At the LDA level, 3R-MoSe2 (under biaxial strain of +1% in the (0001) plane) shows an atomic volume of 19.5 A^3/atom.
At the GGA-PBEsol level, orthorhombic Sn2LaKO6 in Pmm2 shows an atomic volume of 13.9 A^3/atom.
According to PET-MAD-S 1.6 (machine-learned potential), SICl in R-3 has an atomic volume of 37.2 A^3/atom.
According to SevenNet-0 (machine-learned potential), MnP-type PdGe in Pnma (ε_[100] = -0.5%, uniaxial) has an atomic volume of 16.6 A^3/atom. As measured, unstrained PdGe (Pnma) has a volume of 15.75 Å³/atom (diffraction).
According to LDA, 2H-WSe2 has an atomic volume of 19.5 A^3/atom. Experimentally, it has a volume of 20.15 Å³/atom (diffraction).
According to GGA-PBEsol, monoclinic ScLiAs2O7 in C2 (ε_[100] = -2.4%, uniaxial) has an atomic volume of 12.4 A^3/atom.
According to GGA-PBE, ilmenite-type SnMgO3 in R-3 has an atomic volume of 11.7 A^3/atom.
At the PET-OMAD-S (machine-learned potential) level, orthorhombic In2BSbAs2 in Imm2 shows an atomic volume of 24.2 A^3/atom.
At the GGA-PBE level, trigonal Au3CsSe2 in P-3m1 shows an atomic volume of 34.4 A^3/atom. In experiments on Au3CsSe2 (P-3m1), the volume is 29.64 Å³/atom (diffraction).
According to MACE-MPA-0 (machine-learned potential), orthorhombic TiTa2C3 in Immm has an atomic volume of 10.8 A^3/atom.
According to LDA, rock-salt PbS (P = 2 GPa) has an atomic volume of 23.8 A^3/atom. As measured, PbS (Fm-3m) at ambient pressure has a volume of 26.06 Å³/atom (250 K, diffraction).
According to GGA-PBE, hexagonal Cr3WHf9P in P63/mmc has an atomic volume of 18.9 A^3/atom.
According to PBE+U, monoclinic InNiSrF7 in C2/c has an atomic volume of 13.6 A^3/atom.
According to GFN1-xTB (tight binding), orthorhombic ordered Sn0.5Ge0.5 in Imm2 (ε_[010] = +1%, uniaxial) has an atomic volume of 28.4 A^3/atom.
At the GGA-PBE level, trigonal SnMg2SrH8 in P-3m1 shows an atomic volume of 16.6 A^3/atom.
At the LDA level, CuPt-ordered InGaSb2 in R3m shows an atomic volume of 30.4 A^3/atom.
At the GGA-PBEsol level, KYCu2O4 in Amm2 shows an atomic volume of 13.2 A^3/atom.
According to MACE-MPA-0+D3(BJ) (machine-learned potential), rhombohedral ScIn3O6 in R3 has an atomic volume of 12.7 A^3/atom.
At the r2SCAN+D3(BJ) level, monoclinic CuBr2 in C2/m (under biaxial strain of -0.8% in the (001) plane) shows an atomic volume of 24.3 A^3/atom. Measurements on unstrained CuBr2 (C2/m) find a volume of 25.58 Å³/atom (293 K, diffraction).
According to PET-OMat-S+D3(BJ) (machine-learned potential), monoclinic ordered Y3Sc0.5Ga0.5N4 in C2/m (ε_[010] = -1.5%, uniaxial) has an atomic volume of 13.3 A^3/atom.
According to GGA-PBE, tetragonal IrO2 in P42/mnm has an atomic volume of 10.8 A^3/atom. In experiments on IrO2 (P42/mnm), the volume is 10.68 Å³/atom (diffraction).
According to PET-OMAD-S+D3(BJ) (machine-learned potential), InGaSSe in P-6m2 has an atomic volume of 23.6 A^3/atom.
According to MACE-MPA-0 (machine-learned potential), orthorhombic ordered Ta0.5Nb0.5Sb in Imm2 has an atomic volume of 21.5 A^3/atom.
According to rev-vdW-DF2, YGe2InTe5 in P3m1 (-2% biaxial strain in the (0001) plane) has an atomic volume of 29.4 A^3/atom.
According to GGA-PBE, hexagonal ZnLiC12 in P6/mmm (under biaxial strain of +1.6% in the (11-20) plane) has an atomic volume of 13.9 A^3/atom.
At the GGA-PBE level, hexagonal NiEr2As2 in P63/mmc shows an atomic volume of 20.3 A^3/atom.
At the PET-OMat-S (machine-learned potential) level, orthorhombic ordered Cd0.5Mg0.25Zn0.25Te in Fmm2 shows an atomic volume of 34.1 A^3/atom.
At the GGA-PBEsol level, rhombohedral W2Zr2C3 in R3m (under biaxial strain of +1% in the (0001) plane) shows an atomic volume of 12.6 A^3/atom.
According to r2SCAN+rVV10, CrF2 in P21/c (+1.2% biaxial strain in the (100) plane) has an atomic volume of 12.8 A^3/atom. Measurements on unstrained CrF2 (P21/c) find a volume of 12.96 Å³/atom (diffraction).
According to PBE+rVV10L, NaGaO2 in P4/mmm has an atomic volume of 10.2 A^3/atom. In experiments on NaGaO2 (Pna21), the volume is 13.12 Å³/atom (diffraction).
According to GGA-PBE, monoclinic ordered Zr0.5Ti0.5NbN2 in C2/m (ε_[100] = -1%, uniaxial) has an atomic volume of 10.8 A^3/atom.
At the PET-OMat-S+D3(BJ) (machine-learned potential) level, monoclinic NbBiBr8 in C2/m shows an atomic volume of 32.5 A^3/atom.